Calculated properties

Task: estimate the SCAN result for hexagonal YTaP2Cl2 (P-6m2) (remark: doubtful).
Answer: density of states within about 0.2 eV of the Fermi level 0.619 states/eV per atom

Q: What does GW (G0W0 from PBE) give for cubic ordered Al0.75Ga0.25N (Pm-3m) (pressurized to 4 GPa)?
A: The calculated smallest direct gap is 3.634 eV.
Experiment gives Al0.75Ga0.25N (alloy, wurtzite, P63mc) a band gap of 5.25 eV (film, 300 K, deep-UV photoluminescence).